We ran optPBE-vdW on W2P3 [P-6m2] (remark: without LO-TO splitting) and found that its top optical phonon is 522 cm⁻¹. When CdCu2Sr2O2S2 [I4/mmm] is calculated with PBEsol (remark: without LO-TO splitting), the top optical phonon is 640 cm⁻¹. We ran r2SCAN on PdCa3Ba [Pm-3m] (remark: without LO-TO splitting) and found that its top optical phonon is 187 cm⁻¹. When Na2CsI3 [P-3m1] is calculated with PBEsol (remark: without LO-TO splitting), the top optical phonon is 158 cm⁻¹. When Sn3HfS5Se3 [R3m] is calculated with PBEsol (remark: without LO-TO splitting), the top optical phonon is 317 cm⁻¹. When SrLi2O2 [P-3m1] is calculated with SevenNet-l3i5 (machine-learned potential) (remark: without LO-TO splitting), the top optical phonon is 526 cm⁻¹. When TaYGe [P4/nmm] is calculated with HISS (remark: without LO-TO splitting), the top optical phonon is 219 cm⁻¹. We ran HSE06 on Au5Os [Cmmm] (remark: without LO-TO splitting) and found that its top optical phonon is 159 cm⁻¹. We ran HSE06 on AlTa5 [Cmmm] (remark: without LO-TO splitting) and found that its top optical phonon is 298 cm⁻¹. When NiZnSb2 [P-3m1] is calculated with SevenNet-0 (machine-learned potential) (remark: without LO-TO splitting), the top optical phonon is 218 cm⁻¹. We ran PBEsol on Os2O5 [C2/m] (remark: without LO-TO splitting) and found that its top optical phonon is 867 cm⁻¹. We ran PET-OMat-S (machine-learned potential) on InMoO4 [Cmmm] (remark: without LO-TO splitting) and found that its top optical phonon is 736 cm⁻¹. We ran PBEsol on AuCs2Br [Cmcm] (remark: without LO-TO splitting) and found that its top optical phonon is 93 cm⁻¹. We ran HSE06 on Ti4IrPd [P4/mmm] (remark: without LO-TO splitting) and found that its top optical phonon is 354 cm⁻¹. When thortveitite-type In2Si2O7 (+2% axial strain along [001] at fixed cross-section) is calculated with PBEsol (remark: without LO-TO splitting), the top optical phonon is 1103 cm⁻¹. As measured, unstrained In2Si2O7 (C2/m) has a highest zone-centre phonon of 1175 cm⁻¹ (infrared spectroscopy). We ran HSE06 on MgGeSb2 [I-42d] (at a pressure of 1.5 GPa) (remark: without LO-TO splitting) and found that its top optical phonon is 271 cm⁻¹.